Formula & Symmetry & Method & Result & observed \\
\hline
MnIr3 & #10 & optB88-vdW & net magnetic moment μ 0.00 Bohr magnetons per atom & - \\
AgInS2 & Pmn21 & GGA-PBEsol & mean atomic volume 24.1 Å³ per atom & AgInS2 (R-3m): volume = 19.76 Å³/atom (diffraction) \\